Simulation summary

ordered GaSe0.5S0.5, 2D form, +4% biaxial strain in its plane by vdW-DF-cx → theoretical energy band gap 1.20 eV
NaCl-type LuS by PW91 → mean density of states in a window of roughly ±0.2 eV centred on E_F 0.423 states/eV per atom, mean magnitude of the group velocity on the Fermi surface 9.366 10⁵ m/s
ordered Ga0.5Al0.5N in Pmn2_1, +1.5% biaxial strain in the (100) plane by MACE-MPA-0 (machine-learned potential) → energy relative to the unstrained structure 5.633 meV atom⁻¹, average in-plane normal stress (+ tensile, − compressive) 5.362 GPa
ordered AlP0.5As0.5 in P-4m2, +1% uniaxial strain along [110] by HSE06@PBE → theoretical energy band gap 2.09 eV
CaHF in F-43m by HSE06@PBE → theoretical energy band gap 6.26 eV
tetragonal double perovskite Sr2CdWO6 in I4/m, at 10 GPa by HSE06@PBE → theoretical energy band gap 4.86 eV
InGa3Te2Se2 in P3m1 by HSE06@PBE → theoretical energy band gap 0.83 eV
orthorhombic tridymite (SiO2) in C222_1, +1.6% uniaxial strain along [100] by AM05 → theoretical energy band gap 5.84 eV; vs experiment: unstrained SiO2 (quartz, P3121): band gap = 9.0 eV (approximate)
hafnium zirconium niobium nitride Hf4Zr2NbN7 in C2/m by MACE-MPA-0 (machine-learned potential) → G_H 125.2 GPa, Young's modulus (Voigt–Reuss–Hill average) 324.9 GPa, VRH Poisson's ratio 0.297, v_L (polycrystal) 6.297 km s⁻¹, transverse sound velocity v_t of the polycrystalline aggregate 3.382 km s⁻¹, θ_D^el 494.1 K
Ag6AsPO8 in P23 by GGA-PBEsol (remark: doubtful) → mean density of states in a window of roughly ±0.4 eV centred on E_F 0.080 states/eV per atom
InBr in Pm-3m by GW (G0W0@PBE) → theoretical energy band gap 1.89 eV; vs experiment: InBr (Cmcm): band gap = 2.13 eV (single crystal, 2 K, wavelength-modulated absorption)
Pr-Fe-Ga compound PrFe4Ga8 in I4/mmm by GGA-PBE → lattice parameter along the a axis 8.830 Å, c 5.078 Å
SbO2 in P42/mnm by GGA-PBEsol (remark: doubtful) → relative energy E_rel (reference: C2/c structure) 206.2 meV atom⁻¹
Cu in Fm-3m by GGA-PBE → stiffness matrix element C44 77.73 GPa, VRH Poisson's ratio 0.338, v_L (polycrystal) 4.830 km s⁻¹, transverse sound velocity v_t of the polycrystalline aggregate 2.390 km s⁻¹, θ_D^el 348.9 K; vs experiment: C44 = 75.4 GPa (single crystal, 298 K, adiabatic), Poisson's ratio = 0.36 (commercially pure), longitudinal speed of sound = 4.7 km/s (mean value), transverse speed of sound = 2270 m/s (298 K, rolled), Debye temperature = 343 K (calorimetric, low temperature)
FeV2NbO8 in C2/m by PET-OMat-S (machine-learned potential) (remark: not the ground state) → G_H 91.01 GPa, Young's modulus (Voigt–Reuss–Hill average) 237.4 GPa
titanium tungsten carbide Ti3W3C5 in Cm by r²SCAN → mean density of states in a window of roughly ±0.4 eV centred on E_F 0.347 states/eV per atom
calcium tin molybdenum oxide CaSnMoO6 in P312 by GGA-PBEsol → static ε_r 25.4
Ga2NSb in Cm by PET-MAD-S 1.6 (machine-learned potential) → E_f -0.06 eV atom⁻¹
molybdenum platinum silicide MoPtSi in I4mm by LDA (remark: doubtful: it includes the strain energy of another functional's geometry) → E_f -0.28 eV atom⁻¹
CsCl-type CoSi in Pm-3m by r²SCAN → net magnetic moment μ 0.46 Bohr magnetons per atom
lithium bismuth niobium oxide Li2BiNbO6 in R3, -1% biaxial strain in the (0001) plane by GGA-PBEsol → volume per atom 10.9 Å³ per atom
In4PAs2Sb in Pmm2 by GFN1-xTB (tight binding) (remark: without LO-TO splitting) → highest optical phonon frequency at Γ 326 1/cm
barium tin hafnium oxide Ba3SnHf2O9 in P4/mmm by r²SCAN → E_f -3.26 eV atom⁻¹
Hg3ZnSSe3 in R3m by GGA-PBE → volume per atom 27.8 Å³ per atom